Calculated properties

Crystal & Symmetry & experiment & Method & Result \\
\hline
cubic Mg$_{2}$Sn & - & a = 6.765 Å (300 K) & LAK & lattice constant a 6.823 Å \\
Lu$_{5}$Ge$_{3}$ & P6$_{3}$/mcm & a = 8.24, c = 6.17 Å (hexagonal) & hybrid DFT (HSE06) & lattice constant a 8.300 Å; lattice constant c 6.240 Å \\
BiTeI & P3m1 & a = 4.31, c = 6.83 Å (CdI2 type (C6)) & vdW-DF2 & lattice constant a 4.575 Å; lattice constant c 7.212 Å \\
rock-salt YbTe & - & a = 6.366 Å (diffraction) & revTPSS & lattice constant a 6.187 Å \\
CsYCdSe$_{3}$ & Cmcm & a = 4.239, b = 15.819, c = 11.064 Å (153 K, diffraction, on the paper's own axes) & SCAN & lattice constant a 4.266 Å; lattice constant b 16.076 Å; lattice constant c 11.136 Å \\
kagome-staircase Ni$_{3}$V$_{2}$O$_{8}$ & - & a = 5.936, b = 11.42, c = 8.24 Å (diffraction, on the paper's own axes) & PBE+U & lattice constant a 6.037 Å; lattice constant b 11.561 Å; lattice constant c 8.372 Å \\
GdIn$_{3}$ & Pm-3m & a = 4.607 Å (single crystal, 295 K, X-ray diffraction) & DFT-PBE & lattice constant a 4.675 Å \\
C15 HoPt$_{2}$ & - & a = 7.591 Å (powder X-ray diffraction) & r2SCANh & lattice constant a 7.593 Å \\
orthorhombic Cu$_{2}$ZnSiS$_{4}$ & - & a = 7.437, b = 6.4, c = 6.139 Å (296 K, diffraction, on the paper's own axes) & PBE0 & lattice constant a 7.352 Å; lattice constant b 6.475 Å; lattice constant c 6.148 Å \\
cubic double perovskite Sr$_{2}$AlNbO$_{6}$ & - & a = 7.779 Å (295 K, X-ray powder diffraction) & BLYP & lattice constant a 7.918 Å \\
hexagonal CrH & P63/mmc & a = 2.727 Å (hcp) & MS2 & lattice constant a 2.738 Å; lattice constant c 4.458 Å \\
ZrSeS & P3m1 & - & vdW-DF3-opt2 & lattice constant a 3.705 Å; lattice constant c 5.953 Å \\
FeSO4 & Pnma & a = 8.704, b = 6.801, c = 4.787 Å (293 K, diffraction, on the paper's own axes) & r2SCAN+D4 & lattice constant a 8.701 Å; lattice constant b 6.741 Å; lattice constant c 4.773 Å \\
FeB-type HfSi & Pnma & a = 6.889, b = 3.772, c = 5.223 Å (diffraction, on the paper's own axes) & DFT (r2SCAN) & lattice constant a 6.874 Å; lattice constant b 3.771 Å; lattice constant c 5.228 Å \\
B20 MnSi & - & a = 4.557 Å (cubic) & B3LYP & lattice constant a 4.744 Å \\
Ba$_{2}$ZnV$_{2}$O$_{8}$ & P2$_{1}$/c & - & vdW-DF-cx & lattice constant a 7.867 Å; lattice constant b 16.069 Å; lattice constant c 6.145 Å; cell angle β 90.37 degrees \\
Cs$_{2}$PdSe$_{8}$ & I4$_{1}$/acd & - & vdW-DF-cx & lattice constant a 14.894 Å; lattice constant c 12.732 Å \\
ErAu2 & I4/mmm & a = 3.665, c = 8.932 Å (CaC2 type) & r2SCAN+D3 & lattice constant a 3.659 Å; lattice constant c 8.898 Å \\
Th$_{2}$Se$_{5}$ & Pbcn & a = 7.922, b = 10.716, c = 7.938 Å (diffraction, on the paper's own axes) & r2SCAN0 & lattice constant a 8.005 Å; lattice constant b 10.654 Å; lattice constant c 8.049 Å \\
Pd$_{2}$ZrGa & Fm-3m & a = 6.375 Å (polycrystal, powder XRD) & hybrid DFT (HSE06) & lattice constant a 6.409 Å \\
Tl$_{3}$PS$_{4}$ & Pnma & a = 8.733, b = 10.849, c = 8.959 Å (diffraction, on the paper's own axes) & DFT-PBEsol & lattice constant a 8.737 Å; lattice constant b 10.640 Å; lattice constant c 8.949 Å \\
Mn$_{3}$Sn & P6$_{3}$/mmc & a = 5.665, c = 4.533 Å (Ni3Sn (D0_19) type, Mn-saturated at 490-640 C, X-ray diffraction) & hybrid DFT (HSE06) & lattice constant a 5.976 Å; lattice constant c 4.778 Å \\
Re$_{2}$Al & I4/mmm & a = 2.98, c = 9.58 Å (powder) & DFT-PBE & lattice constant a 2.998 Å; lattice constant c 9.654 Å \\
rock-salt UO & - & a = 4.92 Å (NaCl type, 298 K) & DFT-PBEsol & lattice constant a 4.790 Å \\